| Formula | Symmetry | Theory | Bulk modulus B [GPa] | experiment |
|---|---|---|---|---|
| BaCa4Te5 | C2/m | r2SCAN+rVV10 | 39 | - |
| Cr3(PO4)2 | P2_1/c | r2SCAN+U | 104 | - |
| La2YSc | C2/m | r2SCAN | 33 | - |
| BaAg2HfF8 | P2/m | r2SCAN | 41 | - |
| MgAg4Sb | C2/m | r2SCAN | 77 | - |
| transjordanite (Ni2P) | - | r2SCAN | 209 | - |
| La4Si2O7S3 | I4_1/amd | r2SCAN | 113 | - |
| CaBi2O6 | P-31m | r2SCAN | 91 | - |
| Pd7P2Te | I4/mmm | r2SCAN | 153 | - |
| CaAu2Al | Pnma | r2SCAN | 79 | - |
| α-WP2 | - | r2SCAN | 199 | WP2 (Cmc21): bulk modulus = 234 GPa (equation-of-state fit to compression data) |
| Ti2NiRu | P4/mmm | r2SCAN | 194 | - |
| CH2CoO3 | R-3 | r2SCAN+U+rVV10 | 23 | - |
| Ba2SrMg | P4/mmm | r2SCAN | 12 | - |
| Ti3Mo2Rh | P4/mmm | r2SCAN | 191 | - |
| Mn4Fe3Al | Immm | r2SCAN | 112 | - |